Simulation summary

| Crystal | Symmetry | Case | Method | Remark | Result | experimental value |
|---|---|---|---|---|---|---|
| HfSSe | P2/m | +1% uniaxial strain along [001], other dimensions held | PET-OMat-S+D3(BJ) (machine-learned potential) | - | energy relative to the unstrained structure 0.939 meV per atom; uniaxial tensile stress (negative in compression) 1.307 GPa | - |
| H₄MgO₂Cl₂ | C2/m, No. 12 | - | DFT (PBE) | - | ρ 1.785 g/cm³; nearest-neighbor distance averaged over all atoms 1.373 Å; unit cell dimension a 7.996 Å; unit cell dimension b 8.491 Å; lattice constant c 3.723 Å; lattice parameter β (conventional cell) 105.0 deg | a = 7.389, b = 8.55, c = 3.649 Å (powder, on the paper's own axes) |
| NiV₂ | Fm3̄m, No. 225 | - | DFT (r2SCAN) | - | mean density of states in a window of roughly ±0.2 eV centred on E_F 1.776 states/eV per atom; mean carrier speed at the Fermi energy 2.501 10⁵ m/s | - |
| NaSi | Pm-3m | - | DFT (r2SCAN) | doubtful: it includes the strain energy of another functional's geometry | E_f 0.5 eV atom⁻¹ | - |
| nickel | - | - | DFT-LDA | - | mean density of states in a window of roughly ±0.2 eV centred on E_F 1.609 states/eV per atom; mean carrier speed at the Fermi energy 2.949 10⁵ m/s; spin polarisation near the Fermi level -79.08 %; polycrystalline shear modulus in the Voigt-Reuss-Hill approximation 108.8 GPa; Hill Young's modulus E_H 285.3 GPa; elastic stiffness coefficient c11 337.8 GPa | shear modulus = 80 GPa, Young's modulus = 210 GPa (approximate), C11 = 261 GPa |
| MgCdZn4O6 | P3m1 | - | HSE06@PBE | - | theoretical E_g^dir 1.737 eV | - |
| KMnH₃ | Pm3̄m, No. 221 | ferromagnetic order | DFT (PBEsol) | - | E_f 0.0 eV atom⁻¹ | - |
| Pb₂TiTaO₆ | P4/mmm, No. 123 | - | DFT (PBE) | - | mean density of states in a window of roughly ±0.2 eV centred on E_F 0.313 states/eV per atom; spin polarisation near the Fermi level 24.17 % | - |